Calculated properties

LDA (VWN) run on NbWCo6 [P-6m2], +2.4% biaxial strain in the (0001) plane finished: calculated bandgap energy = 0.0 eV
HSE06@PBE run on GeSi₉ [Cm, monoclinic] finished: calculated bandgap energy = 1.1 eV
PBEsol0 run on cubic AlP, biaxially strained by -1.2% in the (110) plane finished: calculated bandgap energy = 2.8 eV [measured: unstrained AlP (F-43m): band gap 2.45 eV (300 K, indirect absorption edge)]
GW (G0W0@PBE) run on ScCu₂InO₄ [P-3m1, trigonal] finished: calculated bandgap energy = 1.6 eV
AM05 run on PdNi₃ [P4/mmm, tetragonal] finished: calculated bandgap energy = 0.0 eV
HSE06@PBE run on WMoS3Se [P3m1], +1% biaxial strain in the (0001) plane finished: calculated bandgap energy = 1.2 eV
SCAN run on GeTaNbO6 [P42nm] finished: calculated bandgap energy = 1.1 eV
HSE06@PBE run on HfZrSnS₆ [P3m1, trigonal] finished: calculated bandgap energy = 1.7 eV
DFT-r2SCAN run on YH₂ [Fm-3m, cubic], in the unit cell of LaH₂ finished: calculated bandgap energy = 0.0 eV
GW (G0W0@PBE) run on hexagonal La₂O₃ [P-3m1, trigonal] finished: calculated bandgap energy = 5.5 eV [measured: band gap 6.0 eV (indirect, approximate)]
PBE+D3(BJ) run on AlN [F-43m, cubic] finished: calculated bandgap energy = 3.3 eV [measured: band gap 5.4 eV (zincblende, indirect)]
DFT-PBEsol run on GaAl₃O₆ [R32, rhombohedral] finished: calculated bandgap energy = 4.7 eV [measured: GaAl3O6 (alloy, R-3c): band gap 7.88 eV (film, XPS energy-loss onset)]
MS2 run on Pt₃Se₄S₂ [R3, rhombohedral] finished: calculated bandgap energy = 0.0 eV
DFT-PBE run on V₈N₅ [Cmmm, orthorhombic], in the unit cell of Nb₈N₅ finished: calculated bandgap energy = 0.0 eV
DFT-PBE run on MnFeGe2 [P6/mmm], -0.5% biaxial strain in the (0001) plane finished: calculated bandgap energy = 0.0 eV
DFT-HSE06 run on Al₄PAs₃ [Amm2, orthorhombic], biaxially strained by -0.8% in the (001) plane finished: calculated bandgap energy = 2.0 eV
HSE06@PBE run on In₂HfSiO₇ [Cm, monoclinic] finished: calculated bandgap energy = 4.4 eV
DFT-PBEsol run on Cu2NiSn [Pm], -1% uniaxial strain along [100] finished: calculated bandgap energy = 0.0 eV
WC run on GeSb2Te4 [R-3m], +1% biaxial strain in the (0001) plane finished: calculated bandgap energy = 0.0 eV
HSE06@PBE run on Ge₂Si [C2/m, monoclinic], +1% biaxial strain parallel to (010), zero out-of-plane strain finished: calculated bandgap energy = 0.8 eV
HSE06@PBE run on HfPbO4 [Cmmm] finished: calculated bandgap energy = 2.2 eV
GW (G0W0@PBEsol) run on LaYGa₂O₆ [P4/mmm, tetragonal] finished: calculated bandgap energy = 4.4 eV
DFT-HSE06 run on PbZnTe₂ [P-4m2, tetragonal], in the unit cell of CdZnTe₂ finished: calculated bandgap energy = 0.3 eV
DFT (LDA) run on Bi₃Se₄ [R-3m, rhombohedral], +0.8% uniaxial strain parallel to [1-100] finished: calculated bandgap energy = 0.0 eV
DFT-PBE run on LiMnAsO₄ [I-4, tetragonal], +1.6% uniaxial strain parallel to [001] finished: calculated bandgap energy = 1.4 eV
DFT-PBE run on CdZnSeO [I2₁2₁2₁, orthorhombic] (remark: doubtful: the gap is so narrow that the bands may be crossed or inverted) finished: calculated bandgap energy = 0.1 eV
DFT-PBEsol run on CrCuSeTe [P3m1], -0.8% uniaxial strain along [0001] finished: calculated bandgap energy = 0.0 eV
r2SCAN+rVV10+SOC run on PbMgSeTe [R3m] finished: calculated bandgap energy = 1.2 eV
GW (G0W0@PBE) run on Cd₂SiO₄ [I4/mmm, tetragonal] finished: calculated bandgap energy = 1.6 eV
PBE0@PBE run on NaMgSb [P4/nmm, tetragonal] finished: calculated bandgap energy = 2.3 eV
DFT-PBE run on La₇Ir₃ [P6₃mc, hexagonal] finished: calculated bandgap energy = 0.0 eV [measured: band gap 0 eV (D10_2, a metal, no gap)]
LDA (VWN) run on GeSi₃O₈ [C2/m, monoclinic] finished: calculated bandgap energy = 3.8 eV